DFT results

At the GGA-PBE level, B2 nickel monoaluminide shows an atomic volume of 12.1 Å^3/atom. Measurements on NiAl (Pm-3m) find a volume of 11.96 Å³/atom (diffraction).
According to SevenNet-l3i5+D3(BJ) (machine-learned potential), aluminium nitride (AlN) (-0.5% uniaxial strain parallel to [0001]) has an atomic volume of 10.4 Å^3/atom. When unstrained AlN (P63mc) is measured, the volume is 10.43 Å³/atom (diffraction).